compound, symmetry, case, theory, remark, result, experiment
ZnSnN2, R3m, "(11-20) surface, 5.1 Å film", GGA-PBE, -, electron affinity 4.99 eV, -
GaAlO3, R-3, -, HSE06+D3(BJ), -, calculated band gap 5.62 eV, "GaAlO3 (alloy, R-3c): band gap = 6.45 eV (film, XPS energy-loss onset)"
famatinite (Cu3SbS4), -, "neutral copper-on-sulfur antisite (CuS), 32-atom simulation cell, with respect to the elemental phases", MACE-MPA-0 (machine-learned potential), -, formation energy 1.58 eV, -
tungstia, "Cmcm, #63", "neutral vacant tungsten site (VW), 32-atom simulation cell", RPBE, "doubtful: the moment doesn't fit the electron count, so bands are partly filled on this k-mesh", net spin moment of the cell 0.668 μB; largest spin moment on one atom 0.086 μB, -
Pt2Si3, P63/mmc, "neutral Pt vacancy, 30-atom cell", GGA-PBE, -, mean outward shift of the defect site's first shell of neighbours -0.140 Å; largest shift of a host atom 0.750 Å, -
MoSi4C5, "P3m1, #156", "neutral vacant molybdenum site (VMo), 40-atom simulation cell", GGA-PBEsol, doubtful: the cell isn't fully relaxed, density of states within about 0.4 eV of the Fermi level 0.173 states/eV per atom, -
MgCd2SeTe2, "P3m1, #156", "(11-20) slab, thickness t = 6.8 Å", GGA-PBE, -, surface energy 0.26 J/m², -
HfZr5N6, "C2/m, #12", "(100) slab, thickness t = 13.8 Å", r²SCAN, "doubtful: the k-mesh, or the interpolation on it, may be too coarse", density of states within about 0.2 eV of the Fermi level 0.353 states/eV per atom, -
ScZnAlO4, R3m, -, GGA-PBEsol, doubtful, hole mass (harmonic mean over directions) 1.067 m_e, -
stishovite (SiO2), P42/mnm, -, SevenNet-0 (machine-learned potential), -, volume 8.0 Å³ per atom, "volume = 7.77 Å³/atom (300 K, diffraction)"
B1 lithium chloride, -, "(001) slab, thickness t = 12.7 Å", PBE+D3(BJ), -, calculated band gap 6.51 eV, "bulk LiCl (NaCl structure, Fm-3m): band gap = 9.4 eV"
Ga7AlSbP2As5, Pm, -, GGA-PBEsol, -, density 4.901 g/cm³; mean distance to the nearest neighbour 2.421 Å; lattice constant a 6.939 Å; lattice constant b 4.006 Å; lattice constant c 13.29 Å; β of the conventional cell 100.0 °, -
W2Mo2Te5Se3, -, 2D sheet, GGA-PBEsol, -, formation energy -0.33 eV per atom, -
Mg2Cu3Zn, "R-3m, #166", -, GGA-PBE, "doubtful: the average over energy may be far from the value at the Fermi level itself, and can even change the other way", density of states within about 0.4 eV of the Fermi level 0.390 states/eV per atom, -
tetragonal zircon bismuth vanadium tetraoxide, -, "(110) slab, thickness t = 5.2 Å", GGA-PBEsol, -, ionization energy 7.75 eV, -
Mg6SeSTe4, "C2/m, #12", "neutral interstitial sulfur (S_{i}), 36-atom simulation cell, with respect to the elemental phases", GGA-PBEsol, -, formation energy 0.38 eV, -